With PBE, we obtain for B2 nickel monoaluminide a mean atomic volume of 12.1 Å³ per atom. Measurements on it find a volume of 11.96 Å³/atom (diffraction).
With PBE, we obtain for rhombohedral AgBiSe2 (space group R-3m) a unit cell dimension a of 4.198 angstrom, a lattice constant c of 19.86 angstrom, a calculated density of 7.805 g cm⁻³ and an average nearest-neighbor distance of 2.911 angstrom. In experiments on it, a = 4.165, c = 19.793 Å (diffraction). In experiments on AgBiSe2 (P-3m1), the density is 7.95 g/cm³ (300 K, X-ray density).
Calculations on ordered AlP0.875As0.125 (space group Cm) (-1% isotropic strain within the (010) plane) with PBEsol (remark: doubtful) yield an electron effective mass of 0.20 m0.
With PET-MAD-S 1.6 (machine-learned potential), we obtain for WTa3Si4 (space group Pmm2) (remark: doubtful: it relaxed to a cell whose proportions differ from the given one's by over 8%) a ΔHf of -0.20 eV atom⁻¹.
Calculations on ordered Ge0.25Si0.75O2 (space group P2/m) with PBE yield a directionally averaged hole effective mass (harmonic mean) of 1.293 m0.
With PBEsol, we obtain for nickel monosilicide (space group Cmmm) (lattice parameters set to TiSi values) a theoretical band-gap energy of 0.00 eV. Measurements on unstrained NiSi (Pnma) find a band gap of 0 eV (metallic, no gap).
With PBE, we obtain for Ti4CN3 (space group Pmmm) a theoretical band-gap energy of 0.00 eV.
Calculations on rhombohedral molybdenum disulphide (under uniaxial strain of +0.8% in the [11-20] direction) with HSE06 yield a theoretical minimum vertical band gap of 2.214 eV.
With MACE-MPA-0 (machine-learned potential), we obtain for ScTiSO6 (space group P312) a ΔHf of -2.28 eV atom⁻¹.
With GFN1-xTB (tight binding), we obtain for wurtzite GaN (space group P63mc) (remark: without LO-TO splitting) a highest Γ-point phonon frequency of 462 cm-1. Measurements on it find a highest zone-centre phonon of 692 cm⁻¹ (300 K, inelastic x-ray scattering).
With PBEsol, we obtain for YInSnMoS8 (space group I-4m2) (1.5 GPa) a theoretical band-gap energy of 0.00 eV.
With GLLB-SC, we obtain for rock-salt calcium sulphide a theoretical band-gap energy of 4.57 eV. Experiment gives it a band gap of 4.41 eV.
With WC, we obtain for ordered Sn0.25Si0.25Ge0.5 (space group P-4m2) (under uniaxial strain of +1.2% in the [001] direction) a mean atomic volume of 24.9 Å³ per atom.
Calculations on ordered GeS0.5Se0.5 (space group R-3m) with SevenNet-l3i5 (machine-learned potential) yield a single-crystal elastic constant C44 of 44.94 GPa, a polycrystalline Poisson's ratio ν (Hill average) of 0.257, a polycrystalline P-wave velocity of 4.430 km s⁻¹, an isotropic aggregate VS of 2.533 km s⁻¹ and a Debye temperature from elastic constants of 300.9 K.
With PBEsol, we obtain for TiZnGa2 (space group P4/mmm) a DOS near EF (about ±0.2 eV) of 0.304 states/eV per atom and an average electron speed at the Fermi level of 6.389 10⁵ m/s.
With vdW-DF, we obtain for K2NiF4-type Sr2MnO4 a maximum site-projected spin moment of 2.619 Bohr magnetons. When it is measured, the ordered moment is 2.42 μB (K2NiF4 type, for Mn, along c, neutron diffraction).